Computed values

With PET-MAD-S 1.6 (machine-learned potential), we obtain for B$_2$NP (R3m, No. 160) (ε$_{biax}$ = +1.6% in the (11$\bar{2}$0) plane, all other strains zero) a lowest optical phonon frequency at Γ (imaginary shown as negative) of 312.0 cm-1. Calculations on B$_3$Al$_2$P$_3$As$_2$ (Imm2, No. 44) with PET-MAD-S 1.6 (machine-learned potential) yield a ΔH$_f$ of -0.23 eV per atom. Measurements on Cu (Fm-3m) find a volume of 11.79 Å³/atom (293 K, diffraction). Calculations on Cu (Fm-3m) with DFT (r2SCAN) yield a cell volume per atom of 11.4 Å³ per atom. Calculations on In4BAs2Sb3 (R3m) with DFT (LDA) yield an electronic density of states near the Fermi level (within about 0.2 eV) of 0.069 states/eV per atom. Calculations on Sr2InMnGe2 (Pnma) with DFT-PBE yield a cell volume per atom of 25.3 Å³ per atom. With DFT (r2SCAN), we obtain for AsBrNi2 (#115) (under uniaxial strain of +3.6% in the [100] direction) a strain energy of 6.279 meV per atom and a uniaxial stress (tension positive) of 3.019 GPa. Calculations on FeSi (P63/mmc) (started as wurtzite) with SevenNet-l3i5 (machine-learned potential) yield a ΔE relative to P213 of 577.4 meV per atom. Calculations on NbWMo$_2$Se$_8$ (P$\bar{6}$m2, No. 187) (-1.5% axial strain in the [1$\bar{1}$00] direction) with GFN1-xTB (tight binding) (remark: doubtful: it relaxed to a cell whose proportions differ from the given one's by over 8%) yield a cell volume per atom of 18.8 Å³ per atom. Experimentally, unstrained BN (hexagonal, P63/mmc) has a band gap of 6.0 eV. With rev-vdW-DF2, we obtain for h-boron nitride (P6$_3$/mmc, No. 194) (-1% axial strain in the [11$\bar{2}$0] direction) a computed band-gap energy of 3.51 eV. Calculations on WReSnSe6 (Cm) (-1% biaxial strain in the (001) plane) with PBE+D3(BJ) yield an electronic density of states near the Fermi level (within about 0.2 eV) of 0.343 states/eV per atom, a strain energy of 1.743 meV per atom and a direction-averaged in-plane stress σ$_{ip}$ (positive for tension) of -1.263 GPa. Calculations on HfTi$_7$Si$_7$Ge (Pm, No. 6) (ε$_{biax}$ = +3% in the (001) plane) with AM05 yield an electronic density of states near the Fermi level (within about 0.4 eV) of 0.450 states/eV per atom. Calculations on Co$_4$MgPb (P$\bar{6}$m2, No. 187) (pressurized to 10 GPa) with SCAN yield an electronic density of states near the Fermi level (within about 0.2 eV) of 0.762 states/eV per atom, a spin polarization near E$_F$ of -62.59 % and a largest local spin magnetic moment μ$_{spin}$ of 1.881 μB.